Computed values

PET-OMat-S (machine-learned potential) run on trigonal MgZn5S3Se3 (P3m1, no. 156) (remark: without LO-TO splitting) finished: top zone-centre optical mode = 363 cm⁻¹
DFT-PBEsol run on hexagonal NaICl2 (P6_3/mmc, no. 194) finished: cell volume per atom = 31.9 Å^3/atom
DFT-HSE06 run on orthorhombic ordered Rb0.5K0.5BrF (Cmcm, no. 63), biaxial ε_∥ = +1.5%, (100) plane finished: computed direct band gap = 3.382 eV
DD-PBE0 run on hexagonal LuSeF (P-6m2, no. 187) finished: computed electronic band gap = 2.67 eV
optB88-vdW run on CdI2-type SiS2 (P-3m1), +0.75% uniaxial strain along [11-20] finished: strain energy = 0.582 meV per atom, uniaxial tensile stress (negative in compression) = 1.315 GPa
PET-OMAD-S (machine-learned potential) run on orthorhombic Sr2Al3 (Fdd2, no. 43) finished: bulk modulus B_0 = 36 GPa
DFT-r2SCAN run on ZrCoNiSi2 (I-4m2), -1% uniaxial strain along [001] finished: min. optical phonon freq. at Γ (imag. as negative) = 162.8 cm⁻¹
r2SCAN+rVV10 run on tetragonal ordered Mg0.25Cd0.25Zn0.5Te (I-42m, no. 121) (remark: doubtful: it includes the strain energy of another functional's geometry) finished: enthalpy of formation = -0.63 eV/atom
DFT-PBEsol run on triclinic ordered CaAs0.25P2.75 (P1, no. 1), biaxial ε_∥ = -1%, (100) plane finished: min. optical phonon freq. at Γ (imag. as negative) = 58.33 cm⁻¹
MACE-MPA-0 (machine-learned potential) run on tetragonal TiVSi (P4/nmm, no. 129), +1% strain applied along the [100] axis finished: cell volume per atom = 14.3 Å^3/atom
r2SCAN+D4 run on tetragonal ZnIn2Se4 (P-42m, no. 111), biaxial ε_∥ = -2%, (001) plane finished: cell volume per atom = 26.5 Å^3/atom; vs lab value: unstrained ZnIn2Se4 (I-4): volume = 26.60 Å³/atom (diffraction)
HSE06+D3 run on Te (P3221) finished: calculated density = 5.515 g/cc, mean nearest-neighbour (NN) spacing = 2.735 Å, a = 8.544 Å, lattice parameter c = 5.470 Å, mean Te-site bond distance (CN = 2) = 2.735 Å; vs lab value: Te (hexagonal-rhombohedral, P3121): density = 6.24 g/cm³ (293 K)
DFT-r2SCAN run on tetragonal Cs2KZrOH5 (I4mm, no. 107), +1% strain applied along the [100] axis finished: strain energy = 0.196 meV per atom, uniaxial tensile stress (negative in compression) = 0.299 GPa
optB88-vdW run on rhombohedral Zr3Nb3N4 (R32, no. 155) finished: cell volume per atom = 13.5 Å^3/atom
DFT-r2SCAN run on tetragonal La2PtZnN (P4/mmm, no. 123) finished: density of states within about 0.2 eV of the Fermi energy = 0.471 states/eV per atom
WC run on CaScP (P4/nmm) finished: density of states within about 0.2 eV of the Fermi energy = 1.008 states/eV per atom